Simulation summary

| crystal | symmetry | system | theory | remark | result | experiment |
|---|---|---|---|---|---|---|
| Ca3Ir4Sn4 | I-43m | - | PBEsol | - | ΔEf -0.48 eV per atom | - |
| CoCrAs2 | Pmn21 | (100) surface, 3.5 Å film | r2SCAN+rVV10 | doubtful: it includes the strain energy of another functional's geometry | specific surface energy 1.11 J/m2 | - |
| Ba₂PdS | Imma, #74 | - | EV93 | - | theoretical band gap 0.34 eV | - |
| B1 zinc monoxide(110) slab | - | thickness t = 7.6 Å | HSE03 | - | theoretical Eg (direct) 1.023 eV | bulk ZnO (P63mc): band gap = 3.37 eV (powder, 10 K, photoluminescence) |
| delafossite CoO₂Pd | - | substitutional As on the O site, 1/14 substitution | HSE06 | - | substitution energy 5.53 eV | - |
| Cd₂MgSeTe₂ | C2, #5 | neutral Cd interstitial, supercell of 24 atoms | MS0 | - | theoretical largest energy gap near the Fermi level 0.243 eV; theoretical ε(lowest unoccupied) − ε(highest occupied) 0.000 eV | - |
| HfN₆NbZr₄ | P3m1, #156 | - | HSE03 | - | N(E) within ~0.4 eV of EF 0.295 states/eV per atom | - |
| AlCaCu₂(11-20) slab | R3m, #160 | thickness t = 6.3 Å | HSE12s | doubtful: it includes the strain energy of another functional's geometry | specific surface energy 1.01 J/m2 | - |
| InRhRuTi(110) slab | F-43m, #216 | thickness t = 8.8 Å | r²SCAN | - | specific surface energy 2.02 J/m2 | - |
| L12 NbRu3 | Pm-3m | - | PBEsol+DMFT | - | long-time d-shell moment in the paramagnet (maximum over sites) 0.162 Bohr magnetons; maximum instantaneous local moment of a d shell 1.704 Bohr magnetons | - |
| BaCuMg(100) slab | P4/nmm, #129 | thickness t = 10.8 Å | SG4 | - | N(E) within ~0.2 eV of EF 0.819 states/eV per atom | - |
| AlFeRuTa | F-43m, #216 | neutral Fe-on-Ta antisite, supercell of 32 atoms | r²SCAN | doubtful: the moment doesn't fit the electron count, so bands are partly filled on this k-mesh | net μ_spin per cell 3.222 Bohr magnetons; maximum atom-resolved spin moment 3.026 Bohr magnetons | - |
| rhombohedral polonium(0001) slab | - | thickness t = 12.6 Å | HSE12 | - | work function Φ 4.50 eV | - |
| LiO₆ScSi₂ pyroxene(001) slab | C2/c, #15 | thickness t = 5.0 Å | HSE06 | - | theoretical Eg (direct) 4.841 eV | - |
| Co₅IrPd₆ | Cm, #8 | long dopant–dopant distance | PET-OMat-S (machine-learned potential) | - | pair association energy (negative favors association) 0.233 eV | - |
| CaPb₄S₅ | Immm, #71 | - | PBEsol | - | transverse elastic wave velocity in the polycrystal 2.199 km s⁻¹; Debye temperature from elastic constants 248.7 K | - |